compound, symmetry, case, experiment, functional, remark, result
Rb2LiNiF6, #225, "AFM, alternating (001) planes", -, PBEsol+SOC, -, "largest orbital moment on one atom, in size 0.106 μB"
PuCo3C, #221, -, -, GGA-PBEsol, -, volume 11.6 Å³/atom
Y2Ir6B, #225, -, -, r²SCAN, -, volume 15.3 Å³/atom
TiPtSi, P63mc, -, -, PET-OMat-S (machine-learned potential), -, volume 15.6 Å³/atom
Cu2Cr3VS8, #166, -, -, SevenNet-0 (machine-learned potential), -, elastic constant C44 31.15 GPa; Poisson's ratio (Hill average) 0.345; longitudinal speed of sound in a polycrystal 5.847 km/s; transverse speed of sound in a polycrystal 2.846 km/s; elastic Debye temperature 369.4 K
Ru2CoNi2Al3, #160, uniaxial strain ∥ [1-100]: +2%, -, PET-OMat-S (machine-learned potential), -, volume 12.7 Å³/atom
N2O, #62, +1.12% shear deformation between [001] and [100], -, rev-vdW-DF2, doubtful: the differences between the cells may be largely numerical noise or rounding, mean electron mass 1.87 m_e
LaRuCrSi2, I-4m2, -, -, PET-OMat-S (machine-learned potential), -, energy of formation -0.63 eV/atom
Ir4Zn3In3, #10, -, -, GGA-PBEsol, without LO-TO splitting, top optical phonon 242 cm-1
KRhF6, #148, "under biaxial strain of +2% in the (10-10) plane, other dimensions fixed", -, DFT-LDA, -, net moment 0.25 μB/atom
Hg3MgS4, #38, -, -, DFT-LDA, -, volume 24.0 Å³/atom
BeCAs2, #122, -, -, HSE, -, calculated smallest direct gap 0.193 eV
WNi3, #194, (11-20)-plane biaxial strain: +2.4%, -, r²SCAN, -, "density of states within about 0.2 eV of the Fermi level 0.859 states/eV per atom; energy relative to the unstrained cell 17.49 meV/atom; mean in-plane stress, positive in tension 10.21 GPa"
C8H6N2S6, P21/c, at 1.5 GPa, "C8H6N2S6 (P21/c) at ambient pressure: volume = 13.60 Å³/atom (150 K, diffraction)", HSE06+D3(BJ), -, volume 12.1 Å³/atom
ZnSiS, #156, -, -, TM, -, density of states within about 0.2 eV of the Fermi level 0.306 states/eV per atom; mean Fermi velocity 8.557 10⁵ m/s
NiPtF6, #148, -, -, B3LYP, -, largest spin moment on one atom 1.757 μB